Calculated properties

PuSe (plutonium selenide) in Pm-3m by GGA-PBEsol => net magnetic moment μ 3.0 μ_B/atom
SnHgAg2S3Se in Pm by WC (remark: doubtful: it includes the strain energy of another functional's geometry) => relative energy E_rel (reference: Cm ordering) 76.00 meV atom⁻¹
TiRh intermetallic in P4/mmm, under biaxial strain of +2% in the (001) plane by CHGNet 0.3.0 (machine-learned potential) => E_strain 1.117 meV atom⁻¹, average of the two in-plane principal stresses (tension taken as positive) 0.225 GPa
La2TaNbO8 (lanthanum tantalum niobium oxide) in C2 by LC-ωPBE => calculated Eg 10.9 eV
AgLi3Sr4Te4F4 in I-42m by GGA-PBEsol => calculated Eg 2.4 eV
Ca2HfSe4 (calcium hafnium selenide) in I4/mmm by GGA-PBEsol => DOS within ~0.2 eV of EF 0.089 states/eV per atom
CoAg intermetallic in R-3m, under biaxial strain of +1.6% in the (0001) plane by LDA => orbital magnetic moment of the most magnetic element 0.095 Bohr magnetons, E_strain 7.102 meV atom⁻¹, average of the two in-plane principal stresses (tension taken as positive) 5.183 GPa
Sc3BiN (scandium bismuth nitride) in Pm-3m by HSE06 => volume per atom 18 Å^3/atom
AgAlSiTe2Se2 in C2, C2 order with 100% unlike pairs by PET-OMAD-S (machine-learned potential) => volume per atom 27 Å^3/atom
MoVS4 (molybdenum vanadium sulfide) in R3m by rev-vdW-DF2 => DOS within ~0.2 eV of EF 0.360 states/eV per atom, spin polarisation near the Fermi level -36.09 %, maximum atom-resolved spin moment 0.644 Bohr magnetons
Fe5Co4Pd in P4/mmm by GGA-PBEsol => ΔEf 0.0 eV atom⁻¹
Ta2Co3Al in P4/mmm by PET-OMat-S (machine-learned potential) => lowest ω_opt(Γ) (< 0 if imaginary) 78.83 cm-1
rock-salt GeSe in Fm-3m by LDA => volume per atom 21 Å^3/atom [expt.: GeSe (Pnma): volume 22.91 Å³/atom (diffraction)]
PbBeZn2S4 (lead beryllium zinc sulfide) in P3m1 by HSE06 => calculated Eg 1.1 eV
delafossite InCuO2 in R-3m, -1.5% strain applied along the [1-100] axis by HSE06 => calculated Eg^dir 2.640 eV
Cs2N3I in P4/mbm by r²SCAN => Hill-averaged shear modulus GH 8.28 GPa, E_Hill 20.98 GPa, elastic stiffness constant C11 26.55 GPa, elastic stiffness constant C12 10.84 GPa, elastic stiffness constant C13 9.20 GPa
Ag5SbS4 in C2/m by PET-MAD-S 1.6 (machine-learned potential) => bulk elastic modulus 66 GPa
CoCu4Al5 in C2/m by GGA-PBEsol => lowest ω_opt(Γ) (< 0 if imaginary) 96.38 cm-1
Au2CuIn4 intermetallic in C2/m, at 1 gigapascals by SG4 => DOS within ~0.2 eV of EF 0.359 states/eV per atom
SnCdSTe in I-4m2 by PET-OMat-S (machine-learned potential) => ΔEf -0.3 eV atom⁻¹
MgPb3S4 (magnesium lead sulfide) in R-3m by r2SCANh => calculated Eg 1.0 eV
ZnInGaO4 (zinc indium gallium oxide) in Imma by r²SCAN (remark: doubtful) => directionally averaged hole effective mass (harmonic mean) 1.439 mₑ
TiPt2Al in Fm-3m by GGA-PBEsol => lowest ω_opt(Γ) (< 0 if imaginary) -47.07 cm-1
CdHgZn2S4 in Ama2 by GGA-PBEsol => volume per atom 22 Å^3/atom
HfAuCuIn intermetallic in F-43m, keeping the HfPdCuIn lattice by r²SCAN => average nearest-neighbor distance 2.794 Å, average distance from the Au site to its 8 nearest neighbors 2.794 Å
MnZnS2 (manganese zinc sulfide) in P3m1, ferromagnetic (0001) planes stacked antiferromagnetically by LDA (remark: doubtful: it includes the strain energy of another functional's geometry) => total energy relative to the ferromagnetically initialized calculation -27.78 meV per Mn atom
Sn4PbCdSe6 (tin lead cadmium selenide) in C2/m by r²SCAN => calculated Eg^dir 0.456 eV
MnRu2Co intermetallic in I4/mmm, keeping the MnFe2Co lattice by GGA-PBEsol => mean magnitude of the group velocity on the Fermi surface 4.422 10⁵ m/s, spin polarisation near the Fermi level -1.77 %
ordered Zn0.25Mg0.75S in P-43m by GGA-PBEsol => volume per atom 25 Å^3/atom
YSc2In2N5 (yttrium scandium indium nitride) in I4/mmm by r2SCAN+rVV10 => calculated Eg^dir 0.932 eV
CaAgAuSiTe3Se in P1 by GGA-PBEsol => volume per atom 28 Å^3/atom
Al4Si2SeS in Aem2 by HLE16 => calculated Eg 1.2 eV